DFT results

[r²SCAN] CoPRu [F-43m]: ε″ (interband, 0.5 eV) = 108, ε″ (interband, 0.75 eV) = 52, ε″ (interband, 1 eV) = 28, ε″ (interband, 1.25 eV) = 18, ε″ (interband, 1.5 eV) = 17, ε″ (interband, 2 eV) = 16
[r2SCAN+rVV10] Br3CdPZn2 [Pm]: hole effective mass along the b axis = 0.19 m0, valence-band hole effective mass at an angle of 5° to c = 2.9 m0, effective mass of holes at 5° to the bc-plane normal = 3.5 m0
[r2SCAN+U] Bi12MnO20 [C2]: average partial charge on bismuth by Bader partitioning = 1.89 e, average partial charge on manganese by Bader partitioning = 1.86 e, average partial charge on oxygen by Bader partitioning = -1.23 e
[r²SCAN] Ba2In5Sn3 [Ibam]: per-atom electron population of the occupied Ba(5p) states = 6.0, centre of gravity of the occupied Ba 5p states with respect to the Fermi energy = -14.70 eV, per-atom electron population of the occupied In(5s) states = 1.2, centre of gravity of the occupied In 5s states with respect to the Fermi energy = -5.64 eV, per-atom electron population of the occupied In(5p) states = 2.2, centre of gravity of the occupied In 5p states with respect to the Fermi energy = -3.28 eV
[r²SCAN] Si4Sr3Zn2 [C2/m]: ε″ (interband, 3 eV) = 13, ε″ (interband, 5 eV) = 6.9
[r²SCAN] Ga4In3Zn2 [P-1]: EFG tensor eigenvalue V_zz for Zn = 5.89 ×10²¹ V/m², electric field gradient asymmetry η at the zinc nucleus = 0.55, absolute value of the nuclear quadrupole coupling constant of zinc = 17.4 MHz, highest pure quadrupole resonance frequency of zinc = 4.95 MHz
[r²SCAN] Sr2Pd4Ga3Ge [P-4m2]: Re ε_r at 633 nm wavelength = -13, ε_2 at 633 nm = 10
[r2SCAN+rVV10] BaCs2Sb2Tl [Pmc2_1], 121Sb Mössbauer resonance: mean IS (vs. InSb) = -0.04 mm/s
[HSE06] cubic dipraseodymium trioxide (remark: 4f levels left out): calculated E_gap = 5.03 eV; vs expt.: Pr2O3 (P-3m1): band gap = 3.9 eV (single crystal, optical absorption edge)
[r2SCAN+rVV10] Cl6Ge2KTl [C2/c]: EFG tensor eigenvalue V_zz for K = -1.59 ×10²¹ V/m², electric field gradient asymmetry η at the potassium nucleus = 0.95, absolute value of the nuclear quadrupole coupling constant of potassium = 2.32 MHz, highest pure quadrupole resonance frequency of potassium = 1.33 MHz, EFG tensor eigenvalue V_zz for Tl = 3.84 ×10²¹ V/m², electric field gradient asymmetry η at the thallium nucleus = 0.10
[r2SCAN+U] Ba4Co3NbO12 [P1]: elastic constant C45 = 0.5 GPa, elastic constant C46 = -0.8 GPa, elastic constant C56 = 1.7 GPa
[r2SCAN+U] CeCl8CsPb2 [P2/m]: electron effective mass for density of states calculations = 11 m0, CB effective density of states at room temperature = 8.6e+20 cm⁻³, gap to the next-higher conduction band in the same spin channel = 0.00 eV, absolute energy difference between the majority- and minority-spin conduction band edges = 0.35 eV, hole density-of-states effective mass = 20 m0, effective density of states in the valence band at room temperature = 2.2e+21 cm⁻³
[r2SCAN+rVV10] K3HSe [Pm-3m]: shortest K–H bond length = 2.55 Å, shortest K–Se bond length = 3.60 Å
[r²SCAN] VIrPt2 [P4/mmm]: magnetic moment per atom = 0.23 μB per atom
[r²SCAN] CoFe2Rh6 [Fmmm]: maximum ρλ over the transport axes = 15.9 ×10⁻¹⁶ Ω m²
[r2SCAN+U] quadruple perovskite Cu3Mn4O12Yb: calculated full band gap of the gapped spin channel = 1.94 eV
[r²SCAN] BaSrZn2Sn2 [P-3m1]: compression modulus = 41 GPa
[HSE06] IrK3LiO4 [C2/c]: calculated E_gap = 2.56 eV
[r2SCAN+rVV10 shifted to the HSE06 gap] CaTb2Te4 [P2/m] (remark: 4f levels left out): calculated offset of the absorption onset above the band gap = 1.21 eV, direct-transition absorption onset at α = 10 × 10⁴ cm⁻¹ = 2.52 eV, absorption coefficient at 589 nm from direct transitions = 0.14 per μm, ideal PCE at 0.5 μm absorber thickness (direct transitions only) = 7.6 %
[r²SCAN] Ir3Re [P6_3/mmc], 193Ir Mössbauer resonance: isomer shift at Ir nuclei with respect to a metallic Ir absorber = 0.29 mm/s
[r²SCAN] F8Hg2KLi [P-1]: EFG tensor eigenvalue V_zz for K = -2.14 ×10²¹ V/m², electric field gradient asymmetry η at the potassium nucleus = 0.67, absolute value of the nuclear quadrupole coupling constant of potassium = 3.12 MHz, highest pure quadrupole resonance frequency of potassium = 1.67 MHz, EFG tensor eigenvalue V_zz for Li = 0.065 ×10²¹ V/m², electric field gradient asymmetry η at the lithium nucleus = 0.70
[r²SCAN] CuIrLa2 [P2_1/m] (remark: metallic, and in good metals electrons carry most of the heat): Pugh ratio (K/G) = 4.25, longitudinal sound velocity v_L = 3.17 km s⁻¹, shear wave velocity = 1.34 km s⁻¹, average elastic wave velocity v_m = 1.52 km s⁻¹, Debye temperature θ_D = 155 K, theoretical minimum κ_L = 0.39 W m⁻¹ K⁻¹
[r²SCAN] MgRhPd6 [P4/mmm]: d_NN(Pd–Pd) = 2.75 Å, shortest Rh–Pd bond length = 2.75 Å, shortest Mg–Pd bond length = 2.76 Å
[r²SCAN] Mn2Sn [P6_3/mmc]: intensity reflection coefficient at 450 nm = 45 %, intensity reflection coefficient at 550 nm = 51 %, intensity reflection coefficient at 633 nm = 56 %, intensity reflection coefficient at 650 nm = 57 %
[HSE06] CuEuLuTe3 [Cmcm]: calculated E_gap = 0.96 eV
[r²SCAN] La4Pd5Au2 [P2/m]: elastic constant C44 = 27.9 GPa, elastic constant C55 = 20.9 GPa, elastic constant C66 = 23.3 GPa, elastic constant C15 = -8.4 GPa, elastic constant C25 = 1.4 GPa, elastic constant C35 = -0.4 GPa
[r2SCAN+rVV10 shifted to the HSE06 gap] Ca3Sb2 (tricalcium diantimonide) [Pnma]: refractive index along the a axis at 589 nm = 4.03, n (E ∥ b, λ = 589 nm) = 3.64, refractive index n in the crystallographic c direction at λ = 589 nm = 4.15
[r²SCAN] N8Na4Np3Pa [R-3m]: per-atom electron population of the occupied Np(5f) states = 3.7, centre of gravity of the occupied Np 5f states with respect to the Fermi energy = -1.75 eV, per-atom electron population of the occupied N(2p) states = 3.8, centre of gravity of the occupied N 2p states with respect to the Fermi energy = -3.10 eV
[r²SCAN] MgRuSn [P4/nmm]: absolute value of the nuclear quadrupole coupling constant of ruthenium = 50.7 MHz, highest pure quadrupole resonance frequency of ruthenium = 15.2 MHz, EFG tensor eigenvalue V_zz for Sn = -3.22 ×10²¹ V/m², electric field gradient asymmetry η at the tin nucleus = 0.00
[r²SCAN] Cu3NiSn4Sr2 [P-4m2]: energy width ΔE of the hyperbolic window = 0.00 eV, mean imaginary part of the interband dielectric function from 800 to 2500 nm = 32
[r²SCAN] beta-lithium aluminum hexafluoride: enthalpy of formation = -3.48 eV per atom; vs expt.: formation enthalpy = -3.507 eV/atom (298 K, NIST-JANAF thermochemical tables)
[r2SCAN+U] CoCrF6Tl [Cm]: hole effective mass along the b axis = 10 m0, hole effective mass at 23° from the normal to the ab plane = 20 m0